Calculated properties

Q: What does r²SCAN give for CsPbBr3 (R-3c) (-1.5% biaxial strain in the (0001) plane)?
A: The volume is 40.7 Å^3/atom.
Experimentally, unstrained CsPbBr3 (Pnma) has a volume of 39.83 Å³/atom (diffraction).

Task: estimate the HSE result for Ti2Ru3Al (P4/mmm, #123) (+2.4% equibiaxial strain in (001)).
Answer: volume 14.4 Å^3/atom

Task: estimate the r²SCAN result for BeZn3Te4 (P-4m2, #115).
Answer: volume 27.0 Å^3/atom

Q: What does PET-OMAD-S (machine-learned potential) give for Ba2BiI (R-3m, #166)?
A: The volume is 45.0 Å^3/atom.

Q: What does r²SCAN give for Co3GeAl2 (P4/mmm, #123)?
A: The volume is 11.5 Å^3/atom.

Q: What does BEEF-vdW give for PtN2O2 (R-3m, #166) (+1.5% equibiaxial strain in (0001))?
A: The volume is 15.4 Å^3/atom.

Q: What does GGA-PBEsol give for SnGeSeTe (P4mm, #99) (at 4.5 gigapascals)?
A: The volume is 24.9 Å^3/atom.

Q: What does r²SCAN give for Fe2GaV (Fm-3m, #225) (-0.75% equibiaxial strain in (001))?
A: The volume is 11.2 Å^3/atom.

Q: What does WC give for Ba2SeH2 (I4/mmm, #139) (+1% equibiaxial strain in (100))?
A: The volume is 23.7 Å^3/atom.

Q: What does HSE give for Zr3Ru (Immm, #71)?
A: The volume is 20.1 Å^3/atom.

Q: What does SevenNet-0+D3(BJ) (machine-learned potential) give for LuSc3S4F4 (I4mm, #107) (+0.75% equibiaxial strain in (110))?
A: The volume is 14.2 Å^3/atom.

Task: estimate the HSE result for SrCaPt2Zn (Imm2, #44).
Answer: volume 22.4 Å^3/atom